Calculated properties

β-TiAl₂O₅ (space group #63) by r2SCANh (remark: without LO-TO splitting) => maximum zone-center phonon frequency (no LO-TO splitting) 911 1/cm
ordered Bi₂Te₂.₅S₀.₅ (space group #8) by hybrid DFT (HSE06) => theoretical smallest valence-to-conduction band separation at the same k-point 0.85 eV
Pb2Se3 (space group C2/m) by optB86b-vdW => net spin moment 0.00 μB/atom
Tl₂Cs₄O (space group #166) by DFT (r2SCAN) => theoretical density 5.46 g/cc, decomposition energy (negative if stable) 2 meV atom⁻¹, crystal binding energy relative to isolated atoms 1.99 eV per atom, density of states at the Fermi energy 0.36 per eV per atom
GeO2 (space group I-42d), (101) surface by DFT (r2SCAN) => surface energy γ 0.68 J m-2
BeHg₂Te₃ (space group #36), temperature: 300 by hybrid DFT (HSE06) => maximum directional lattice thermal conductivity κ_lat at room temperature (BTE with HSE06 force constants) 1.44 W/m·K, average isotopically pure lattice thermal conductivity at room temperature (BTE, HSE06) 1.25 W/m·K, fractional four-phonon scattering rate Γ4/Γ_tot of heat-carrying phonons at room temperature from the HSE06 Boltzmann transport equation (BTE) 23.8 %, mean free path above which phonons carry half of the heat at room temperature (Boltzmann transport, HSE06) 113.2 nm, a-axis lattice thermal conductivity at room temperature (BTE, HSE06) 1.12 W/m·K, κL along b at room temperature (BTE, HSE06) 1.20 W/m·K
ordered Mg₀.₂Zn₀.₈Se (space group #82) by r2SCAN, an upper bound => energy gain from the polar distortion 0.0 meV atom⁻¹, polarisation reversal barrier 0.0 meV atom⁻¹
ScCu₂Te₃ (space group #12) by DFT (r2SCAN) => bulk elastic modulus 40 GPa
AgBiTe2 (space group I-42d) by r2SCAN+rVV10 => net spin moment 0.00 μB/atom
Sc2TaC2 (space group C2/c) by Ziman's formula (on r2SCAN's electron-phonon coupling, with PBEsol's spin-orbit correction) => r2SCAN phonon-limited temperature coefficient of resistivity α at room temperature with any correction for spin-orbit coupling 0.468 % per K
Sn₂Mg₅Sr (space group #71) by DFT (r2SCAN) => mean atomic volume 26.5 Å^3/atom
HfLaSbO₆ (space group #149) by r2SCANh => theoretical Eg 5.07 eV
Y3Pd2Au3 (space group P4/mmm) by DFT (r2SCAN) => mean atomic volume 20.6 Å^3/atom
hexagonal GaYO₃ (space group #185) by DD-r2SCANH with spin-orbit coupling => minimum direct energy gap less the fundamental gap with the dielectric-dependent hybrid DD-r²SCANH 0.03 eV
YBO₃ (space group #63) by DFT (r2SCAN) => net spin moment 0.00 μB/atom
wurtzite-stannite CdCu₂GeS₄ (space group #31) by r2SCAN+rVV10 => maximum directional lattice thermal conductivity at room temperature from the Boltzmann transport equation with r2SCAN 4.93 W/m·K
Sn₂In₆Pd (space group #5) by r2SCAN+rVV10 => theoretical density 7.53 g/cc, decomposition energy (negative if stable) 53 meV atom⁻¹, crystal binding energy relative to isolated atoms 3.15 eV per atom, density of states at the Fermi energy 0.39 per eV per atom
Al₂CaO₄ (space group #227) by DFT (r2SCAN) => electronic part of the relative permittivity (εel) 3.14, wavenumber of the softest optical phonon 233 1/cm, highest Γ-point phonon frequency including LO–TO splitting 802 1/cm, inverse effective dielectric constant (1/ε∞ − 1/ε_0) 0.213
Ga₂CaGeN₄ (space group #121), (102) face by DFT (r2SCAN) => VBM depth below vacuum 4.62 eV
Bi₄InBa₄ (space group #218) by DFT (r2SCAN) => elastic shear modulus 12 GPa, modulus of elasticity in tension 32 GPa
rock-salt CoO (space group Fm-3m) by DFT (r2SCAN) => bulk elastic modulus 199 GPa; vs experiment: bulk modulus 180 GPa (in the paramagnetic phase)
MnV2TeO7 (space group P-1) by DFT (r2SCAN) => bulk elastic modulus 70 GPa
Ga₂MgGeN₄ (space group #121), gap: HSE06, wavelength: 532, thickness: 500 by r2SCAN with independent particles and HSE06's gap, at long wavelengths => independent-particle refractive index in the long-wavelength limit 2.18, long-wavelength birefringence in the independent-particle approximation 0.017
HfY₂O₅ (space group #63) by DFT (r2SCAN) => net spin moment 0.00 μB/atom